DFT results

| crystal | symmetry | case | method | remark | result | observed |
|---|---|---|---|---|---|---|
| Nb2FePtSn2 | I-42d | - | PET-OMat-S (machine-learned potential) | - | heat of formation -0.37 eV atom⁻¹ | - |
| Sc$_{2}$CuAsS$_{2}$ | #119 | - | PET-OMAD-S (machine-learned potential) | - | C$_{44}$ 4.54 GPa; ν$_{H}$ 0.442; longitudinal sound velocity v$_{l}$ (polycrystalline) 4.750 km s⁻¹; transverse wave speed c$_{T}$ in a polycrystalline solid 1.530 km s⁻¹; elastic Debye temperature θ$_{D}$ 183.9 K | - |
| Cs$_{2}$P$_{2}$SO$_{5}$ | #44 | -1% biaxial strain in the (001) plane | PBEsol | - | ΔE vs. the undeformed cell 0.460 meV/atom; average in-plane normal stress (+ tensile, − compressive) -0.318 GPa | - |
| Mg3Y4Al | P4/mmm | - | PBEsol+SOC | - | density of states within about 0.2 eV of the Fermi energy 1.001 states/eV per atom | - |
| WMnB$_{4}$ | #71 | - | AM05+SOC | - | density of states within about 0.4 eV of the Fermi energy 0.498 states/eV per atom; largest single-site spin moment (m$_{max}$) 2.725 Bohr magnetons; magnitude of the largest atomic orbital magnetic moment 0.022 Bohr magnetons | - |
| molybdenum diarsenide | #205 | - | PBEsol | - | net magnetization 0.66 μB per atom | - |
| Ni$_{2}$SrAs$_{2}$ | #139 | +1.5% biaxial strain in the (100) plane | optB88-vdW | - | density of states within about 0.2 eV of the Fermi energy 0.646 states/eV per atom; ΔE vs. the undeformed cell 3.540 meV/atom; average in-plane normal stress (+ tensile, − compressive) 1.952 GPa | - |
| Ta2Ti2Ir3Rh | Fmmm | on the lattice of Ta2Mn2Ir3Rh | PBEsol | doubtful: it relaxed to a cell whose proportions differ from the given one's by over 8% | lowest zone-center optical phonon frequency (negative if imaginary) 77.31 cm-1 | - |
| In$_{4}$Rh$_{3}$ | #166 | - | LDA | - | density of states within about 0.2 eV of the Fermi energy 0.515 states/eV per atom | - |
| cubic aluminium phosphide | - | +3.6% uniaxial strain along [111], other dimensions held | r²SCAN+D3(BJ)-ATM | - | ΔE vs. the undeformed cell 14.46 meV/atom; uniaxial tensile stress (negative in compression) 6.188 GPa | - |
| HgCdSeS | #9 | - | WC | - | atomic volume 27.0 Å³ per atom | - |
| platinum | - | +1% uniaxial strain along [001] | r2SCAN | - | density of states within about 0.2 eV of the Fermi energy 1.749 states/eV per atom; average Fermi velocity 4.360 10⁵ m/s; orientationally averaged unscreened plasma frequency 8.890 eV; unscreened plasma energy in the basal plane 8.879 eV; intraband plasma frequency ω$_{p}$ (E ∥ c) 8.914 eV; directionally averaged resistivity–mean free path product 3.582 10⁻¹⁶ Ω m² | unstrained Pt (Fm-3m): plasma energy = 5.15 eV (Drude fit by eye to infrared optical constants), plasma energy = 5.1 eV; unstrained Pt (fcc, Fm-3m): plasma energy = 5.15 eV (optical) |
| BaLi$_{2}$P$_{2}$ | #139 | - | PBE0 | - | calculated bandgap 1.48 eV | - |
| NiIrMo$_{2}$ | #123 | - | HSE06 | - | calculated bandgap 0.00 eV | - |
| ordered Zr$_{0.75}$Ti$_{0.25}$Si | #6 | - | HSE06 | - | heat of formation -0.96 eV atom⁻¹ | - |
| CrGa2S4 | P-3m1 | -1.5% biaxial strain in the (0001) plane | r²SCAN+rVV10 | - | lowest zone-center optical phonon frequency (negative if imaginary) -180.7 cm-1 | - |
| SnGe3Si6 | R3m | -1.2% biaxial strain in the (0001) plane | r²SCAN+SOC | - | atomic volume 21.8 Å³ per atom | - |
| LaAgCdSb2 | P3m1 | +3% shear strain between [11-20] and [1-100] | SevenNet-0 (machine-learned potential) | - | ΔE vs. the undeformed cell 1.255 meV/atom; stress in shear 0.462 GPa | - |
| CuNiBa | #187 | - | PET-OMat-S (machine-learned potential) | - | lowest zone-center optical phonon frequency (negative if imaginary) 93.98 cm-1 | - |
| Al$_{4}$P$_{2}$AsSb | #115 | - | r2SCAN | doubtful | hole effective mass m$_{h}$* harmonically averaged over directions 0.370 m0 | - |
| SnHf$_{2}$S$_{6}$ | #12 | - | HSE06+D3(BJ) | - | bulk elastic modulus 44 GPa | - |
| InCuGe$_{2}$O$_{6}$ | #146 | - | SevenNet-0 (machine-learned potential) | - | bulk elastic modulus 143 GPa | - |
| Sn$_{2}$ZrS$_{2}$Se$_{4}$ | #156 | +2.4% uniaxial strain along [0001], other dimensions held | HSE06+D3(BJ) | - | calculated bandgap 1.09 eV | - |
| PNSe | #24 | - | LDA | - | heat of formation -0.15 eV atom⁻¹ | - |